At the r²SCAN level, SrMgTiPt2 (space group I-4m2) shows a product of resistivity and electron mean free path along the c direction of 28.28 10⁻¹⁶ Ω m².

At the r²SCAN level, BaTa2As2O11 (space group R-3m) (remark: without LO-TO splitting) shows a top zone-centre optical mode of 1067 cm⁻¹.

According to PBEsol+D4, B2NP (space group P-4m2) has a harmonic mean of the directional hole effective masses of 0.294 m0, a shear modulus (VRH average) of 215.4 GPa, a Young's modulus (Voigt–Reuss–Hill average) of 499.3 GPa, an elastic constant C11 of 535.8 GPa and an elastic constant C12 of 56.07 GPa.

According to rVV10, Si2SeS3 (space group P-3m1) has a bulk modulus B0 of 44 GPa.

According to HSE06, PbSb2SnO6 (space group R3) has an elastic constant C13 of 24.30 GPa, an elastic constant C33 of 52.01 GPa, an elastic constant C44 of 6.96 GPa, a νH of 0.363, a longitudinal wave speed cL in a polycrystal of 3.469 km/s and a polycrystalline shear wave velocity of 1.608 km/s.

According to r²SCAN, ZrAgIn (space group Cmcm) has a volume per atom of 20 Å³ per atom.

At the v2-sregTM level, MnGa2Se4 (space group I-4) (-3.6% biaxial strain in the (001) plane, other dimensions held) shows a maximum atom-resolved spin moment of 4.261 μB. As measured, unstrained MnGa2Se4 (I-4) has an ordered moment of 4.8 μB (for Mn, neutron powder diffraction at 4.2 and 3 K).

According to HSE06, Ga2STe2 (space group Imm2) has a calculated lowest direct band-gap energy E_dir of 2.422 eV.

According to HSE06, Al2NP (space group Pmc21) (pressurized to 4 GPa) has a calculated VBM–CBM gap of 1.5 eV.

According to mBEEF, MgSc2O (space group R3m) (remark: doubtful: it includes the strain energy of another functional's geometry) has a formation energy from the elements of -1.5 eV per atom.

At the HSE06 level, CoNiB2 (space group Amm2) (pressurized to 8 GPa) shows a calculated VBM–CBM gap of 0.0 eV.

According to optPBE-vdW, TiPt4 (space group I4/m) has a density of states within about 0.4 eV of the Fermi energy of 1.147 states/eV per atom.

At the MACE-MPA-0 (machine-learned potential) level, YNiB2 (space group Amm2) (pressurized to 4 GPa) shows a volume per atom of 13 Å³ per atom.

According to GGA-PBEsol, ordered Ta0.5Nb1.5WZn (space group I4mm) has a formation energy from the elements of 0.0 eV per atom.

According to AM05, YNiZn4 (space group P-6m2) has a density of states within about 0.2 eV of the Fermi energy of 0.564 states/eV per atom.

According to GGA-PBEsol, MgCaScIn (space group F-43m) has a volume per atom of 25 Å³ per atom.